Simulation summary

Q: What does rVV10 give for 2H-WSe2 (P63/mmc)?
A: The C33 is 56.10 GPa, the C44 is 14.51 GPa and the Poisson's ratio from the Hill-averaged bulk and shear moduli is 0.230.
When WSe2 (2H, P63/mmc) is measured, the C33 is 52.1 GPa (few layers, 300 K, Raman spectroscopy with linear chain analysis) and the C44 is 18.6 GPa (few layers, 300 K, Raman spectroscopy with linear chain analysis).